Computed values

HgScAu2Si2 (Amm2) | HSE06 | computed band gap: 0.00 eV
monoclinic TaMo5 (C2/m, monoclinic) | EAM (force field) | G_Hill: 113.8 GPa | Young's modulus (Voigt–Reuss–Hill average): 297.1 GPa | ν_VRH: 0.306 | longitudinal sound velocity v_l (polycrystalline): 5.954 km s⁻¹ | polycrystalline transverse sound velocity: 3.149 km s⁻¹ | Θ_D (elastic): 416.4 K
monoclinic Na2In4I3Cl3 (C2, monoclinic) | PBEsol | average electronic part of the relative permittivity: 6.646 | isotropically averaged refractive index n(λ → ∞): 2.578
monoclinic TaVMo2 (C2/m, monoclinic) | PBEsol | bulk modulus: 241 GPa
anti-CdI2-type Ti2O (P-3m1, trigonal) | PBEsol+U (remark: without LO-TO splitting) | highest Γ-point phonon frequency: 478 cm⁻¹
trigonal Hf4Al2CF (P-3m1, trigonal) | PET-MAD-S 1.6 (machine-learned potential) | bulk modulus: 114 GPa
tetragonal CsSrAs (P4/nmm, tetragonal) | r²SCAN | formation energy from the elements: -1.01 eV per atom
tetragonal Ru2Ga3 (I4/mmm, tetragonal), +1.5% axial strain in the [100] direction | HSE06 | mean atomic volume: 13.8 Å3/atom
tetragonal Mg2GeSiN4 (I-4, tetragonal) | PBEsol | G_Hill: 86.76 GPa | Young's modulus (Voigt–Reuss–Hill average): 221.8 GPa | elastic modulus C11: 276.0 GPa | elastic modulus C12: 98.49 GPa | elastic modulus C13: 145.2 GPa
β-BeO, uniaxial ε_[001] = +1%, ε_⊥ = 0 | r²SCAN0 | computed band gap: 10.25 eV; vs measured: unstrained BeO (bromellite, P63mc): band gap = 10.2 eV
monoclinic La2B2O4SeS (Cm, monoclinic) | PBEsol | formation energy from the elements: -2.56 eV per atom
cubic Ca3GaO (Pm-3m, cubic), -0.8% (001) biaxial strain | HSE06 (remark: doubtful: the k-mesh, or the interpolation on it, may be too coarse) | strain energy per atom: 1.113 meV/atom | direction-averaged in-plane stress σ_ip (positive for tension): -0.977 GPa
tetragonal CsKRb2Mg4Sb4 (I4mm, tetragonal) | PBEsol | computed minimum direct band gap: 1.138 eV
tetragonal MoSnS4 (I-4, tetragonal), lattice fixed to that of HfSnS4 | PBEsol+DMFT | largest paramagnetic-state d-shell local moment at long times: 0.086 μB | largest instantaneous d-shell moment m_inst: 1.739 μB
Nd2AuZnSi2 (P-6m2), at 4 GPa | PBEsol | spin polarisation of the electronic states near the Fermi level: 92.56 % | maximum local spin moment: 3.291 μB
orthorhombic OsPt5 (Cmmm, orthorhombic) | HSE06 (remark: without LO-TO splitting) | highest Γ-point phonon frequency: 194 cm⁻¹
monoclinic Bi2S2ICl (Pm, monoclinic) | rVV10 | maximum zone-centre vibrational frequency of the computational cell: 240.6 cm⁻¹ | enthalpy of mixing ΔH_mix from the P3m1 end members BiSCl and BiSI: 7.026 meV/atom
tetragonal Ag2CdSiTe4 (I-42m, tetragonal), lattice fixed to that of Ag2CdGeTe4 | HSE06 | computed band gap: 1.05 eV
orthorhombic Ag2GeS2Te (Cmc2_1, orthorhombic) | B1WC | computed band gap: 1.42 eV
trigonal Sr2CaO3 (P-3m1, trigonal), -1% (0001) biaxial strain | GW (G₀W₀@HSE06) | computed band gap: 5.69 eV
La2Au2S5O (P1) | r²SCAN | computed band gap: 1.03 eV
SrAu2Zn (R-3m), on the lattice of SrRh2Zn | PBEsol (remark: without LO-TO splitting) | highest Γ-point phonon frequency: 200 cm⁻¹
2H-WTe2 | GW (G₀W₀@HSE06) | computed minimum direct band gap: 1.403 eV
hexagonal Hf2GeN (P6_3/mmc, hexagonal) | PBEsol | electronic density of states near the Fermi level (within about 0.2 eV): 0.344 states/eV per atom
cubic RuPdAs (F-43m, cubic) | r²SCAN+rVV10 | formation energy from the elements: -0.23 eV per atom
trigonal Th2NSbO (P3m1, trigonal) | LDA | mean atomic volume: 20.7 Å3/atom
cubic Zn2Si (Fm-3m, cubic), -1% (001) biaxial strain | LDA | electronic density of states near the Fermi level (within about 0.2 eV): 0.216 states/eV per atom | mean carrier speed at the Fermi energy: 10.17 10⁵ m/s | strain energy per atom: 0.986 meV/atom | direction-averaged in-plane stress σ_ip (positive for tension): -0.875 GPa
hexagonal KGaO2 (P6_3/mmc, hexagonal) | r²SCAN+D3(BJ)-ATM | mean atomic volume: 11.9 Å3/atom; vs measured: KGaO2 (Pbca): volume = 15.07 Å³/atom (diffraction)
TiAg2Al (Fm-3m) | MACE-MPA-0 (machine-learned potential) | mean atomic volume: 16.6 Å3/atom
cubic MgYPdCu (F-43m, cubic) | SG4 | electronic density of states near the Fermi level (within about 0.2 eV): 0.624 states/eV per atom | mean carrier speed at the Fermi energy: 5.906 10⁵ m/s | direction-averaged Drude plasma frequency: 5.980 eV | directionally averaged resistivity–mean free path product: 9.337 10⁻¹⁶ Ω m²
monoclinic Ca3AlGa2Si2NbO14 (C2, monoclinic), +1% axial strain in the [100] direction | PBEsol | ε_s: 26.5
orthorhombic FeNbO4 (Pnc2, orthorhombic), lattice fixed to that of ScNbO4 | r²SCAN | net spin moment: 0.83 μ_B/atom